DFT results

r²SCAN gives Nb12Sn3Bi (space group Fm-3) an E_form of -0.18 eV atom⁻¹.

In the lab, LiCoO2 (R-3m) shows a formation enthalpy of -679.6 kJ/mol (powder, 300 K). r²SCANh predicts that layered LiCoO2 (space group R-3m) has an E_form of -1.81 eV atom⁻¹.

r²SCAN predicts that orthorhombic Fe2AlB2 (space group Cmmm, #65) has an E_form of -0.31 eV atom⁻¹.

r²SCAN+rVV10 predicts that Si3(BO3)4 (space group F-43c) has an E_form of -2.73 eV atom⁻¹.

HSE gives monoclinic MgSn2O5 (space group C2/c, #15) an E_form of -1.92 eV atom⁻¹.

r²SCAN+rVV10 gives triclinic BaBi2OF10 (space group P1, #1) (no spin) an E_form of -2.45 eV atom⁻¹.

r²SCAN predicts that orthorhombic CuMn2Te3 (space group Imm2, #44) has an E_form of -0.38 eV atom⁻¹.

HSE predicts that hexagonal LuAlO3 (LuAP) (space group P6_3/mmc, #194) has an E_form of -3.36 eV atom⁻¹.

r²SCAN predicts that tetragonal TiMnH4 (space group P4/mmm, #123) has an E_form of -0.29 eV atom⁻¹.

HSE gives CaAlTiN3 (space group Cc) an E_form of -1.46 eV atom⁻¹.

r²SCAN gives rhombohedral Ti4C2ON (space group R-3m, #166) an E_form of -1.72 eV atom⁻¹.

optB86b-vdW gives orthorhombic Mg5In (space group Cmcm, #63) an E_form of -0.03 eV atom⁻¹.